Formula; Symmetry; Case; Theory; Remark; Result; measured
CsTi2Sb2H; P4/mmm, #123; -; PBEsol; -; "electrical resistivity due to phonon scattering at 300 K along the least resistive direction 18.36 uOhm cm; resistivity anisotropy ρ_max/ρ_min 27.99; phonon-limited electrical resistivity at 77 K from the Ziman formula 4.27 uOhm cm; relative temperature coefficient of the electron-phonon resistivity, d(ln ρ)/dT, at 300 K 0.37 % per K; Drude relaxation time at 300 K 13.7 fs; PBEsol plasma energy 3.63 eV"; -
Li3RhAl4; R3m, #160; -; r2SCAN; -; atomic volume 14.5 A^3/atom; -
BaPt2Cd2; I4/mmm; -; r²SCAN+rVV10; -; "calculated density 10.68 g/cm3; ΔE vs. competing phases 10 meV atom⁻¹; cohesive energy (E_coh) 4.02 eV/atom; electronic DOS g(E_F) 0.367 per eV per atom"; -
Bi2GeTe4; R-3m, #166; -; r²SCAN+rVV10; without LO-TO splitting; highest Γ-point phonon frequency 154 1/cm; highest zone-centre phonon = 152 cm⁻¹ (single crystal, 300 K, Raman scattering)
LiBeSb; P63mc, #186; -; HSE06; -; "calculated smallest valence-to-conduction band separation at the same k-point 1.70 eV; calculated density 4.57 g/cm3; ΔE vs. competing phases 18 meV atom⁻¹"; -
Heusler Cu2TiIn; Fm-3m; -; r2SCAN; -; atomic volume 14.9 A^3/atom; volume = 15.05 Å³/atom (diffraction)
YCo3B2; P6/mmm, #191; -; r2SCAN; -; "calculated density 7.42 g/cm3; cohesive energy (E_coh) 5.52 eV/atom; electronic DOS g(E_F) 0.321 per eV per atom"; -
CdSn9Sb2O24; P2, #3; -; r2SCAN; -; "electron effective mass for density of states calculations 0.22 m₀; electron effective mass in the lightest direction 0.21 m₀; effective electron mass m_n* in the direction of largest mass 0.23 m₀; CB to CB+1 separation ΔE at the CBM k-point 1.44 eV; density of states effective mass of holes m_dh 5.92 m₀; m_h* along the lightest direction 1.74 m₀"; -
CsSrGaH6; F-43m, #216; -; HSE06; -; calculated smallest valence-to-conduction band separation at the same k-point 3.55 eV; -
NaAsTe2; C2/c, #15; -; r2SCAN; -; calculated bandgap 0.81 eV; -
Nb2V3Ga; Cm, #8; -; r2SCAN; -; "calculated density 7.46 g/cm3; ΔE vs. competing phases 21 meV atom⁻¹; cohesive energy (E_coh) 5.14 eV/atom; electronic DOS g(E_F) 0.86 per eV per atom"; -
Y2TiSiO7; Cm, #8; gap: HSE06, wavelength: 589, thickness: 500; r²SCAN with independent particles and HSE06's gap, where absorption reaches 1 per μm; by direct transitions alone, 0.12 eV above the indirect gap; optical absorption edge taken at α = 1 μm⁻¹ 6.28 eV; -